cubic perovskite O$_3$SrTi, (001) plane strained biaxially by +3%; DFT (PBEsol); calculated minimum direct band gap 2.040 eV [measured: unstrained O3SrTi (cubic perovskite, Pm-3m): smallest direct gap 3.77 eV (single crystal, 300 K, spectroscopic ellipsometry)]
Cd4SSe2Te (Pm), -1% biaxial strain in the (001) plane; DFT (r2SCAN); calculated energy band gap 0.71 eV
Cu$_5$In$_3$O$_4$ (Pm), external pressure of 6 GPa; DFT (PBEsol); unit-cell edge length a 5.131 Å; length of lattice vector b 6.049 Å; unit-cell edge length c 5.526 Å; calculated density 7.374 g cm⁻³; mean nearest-neighbour distance 1.950 Å; distance from oxygen to the closest atom in its first coordination shell 1.822 Å
O$_7$TaY$_3$ (Cmcm); PET-OMat-S (machine-learned potential); volume per atom 13.4 Å³ per atom [measured: O7TaY3 (C2221): volume 13.17 Å³/atom (diffraction)]
bcc Fe; r²SCAN+rVV10; total magnetic moment per atom 2.62 μ_B/atom [measured: saturation moment per atom 2.22 μB (bulk)]
Hf$_2$SSe$_2$Te (P3m1), external pressure of 1.5 GPa; rev-vdW-DF2; calculated energy band gap 0.00 eV
Al$_4$C$_5$HfZr (R3m); PET-MAD-S 1.6 (machine-learned potential); G$_H$ 139.8 GPa; E$_{Hill}$ 332.0 GPa; elastic constant C$_{11}$ 375.8 GPa; elastic constant C$_{12}$ 107.1 GPa; elastic constant C$_{13}$ 64.93 GPa; elastic constant C$_{33}$ 369.7 GPa
CoRu$_3$ (Imm2), -3% [010] uniaxial strain; PBE+rVV10L; volume per atom 12.7 Å³ per atom
AlAs$_2$Ga (Cm), Cm configuration; DFT (PBE); calculated energy band gap 0.73 eV
CaO$_6$PbRu$_2$ (Imm2); DFT (PBE); formation energy from the elements -1.39 eV per atom
AlGaO$_3$ (R3m), (0001) plane strained biaxially by +2%; PBE+D3; m$_e$* 0.30 m0
BiLaOSe$_2$ (P4/nmm), fixed LaOBiS$_2$ cell; PBE+D3(BJ) (remark: doubtful); static k value 54.7
TiMoN2 (P-3m1); DFT (LDA); frequency of the lowest Γ-point optical mode (negative values denote imaginary frequencies) 241.3 cm-1
BaSrTi2O6 (Pm); GW (G₀W₀@PBE); calculated minimum direct band gap 4.255 eV [measured: BaSrTi2O6 (alloy, Pm-3m): smallest direct gap 3.96 eV (film, optical transmittance)]
CsLaSeTe (Pmm2); PBE0; calculated minimum direct band gap 3.327 eV
HfTiW2Si4 (Pmm2); DFT (PBEsol); formation energy from the elements -0.32 eV per atom
In4GaAl2P7 (R3m); SevenNet-0+D3(BJ) (machine-learned potential); G$_H$ 26.46 GPa; E$_{Hill}$ 70.70 GPa; elastic constant C$_{11}$ 110.4 GPa; elastic constant C$_{12}$ 54.37 GPa; elastic constant C$_{13}$ 49.56 GPa; elastic constant C$_{33}$ 118.9 GPa
IrC (Pnma); PET-OMAD-S (machine-learned potential) (remark: doubtful: it relaxed to a cell whose proportions differ from the given one's by over 8%); volume per atom 11.5 Å³ per atom
Hf$_5$N$_6$Ti (P4/mmm), -2% [100] uniaxial strain; DFT (r2SCAN); calculated energy band gap 0.00 eV
Si$_2$Sn (Cm); DFT (PBE) (remark: doubtful: it includes the strain energy of another functional's geometry); formation energy from the elements 0.15 eV per atom
CoLuMn (Imma); SevenNet-0 (machine-learned potential) (remark: not the ground state); G$_H$ 22.00 GPa; E$_{Hill}$ 60.72 GPa
Fe$_3$NRh (Pm-3m); DFT (r2SCAN); D(E) averaged from about 0.2 eV below to about 0.2 eV above E$_F$ 0.660 states/eV per atom; spin polarization ratio near the Fermi energy -76.97 %; largest single-site spin moment (m$_{max}$) 2.915 Bohr magnetons
CN$_2$Ta$_2$V (P3m1); PET-MAD-S 1.6 (machine-learned potential); formation energy from the elements -1.05 eV per atom
CoRu$_2$ (P-62m); vdW-DF; calculated energy band gap 0.00 eV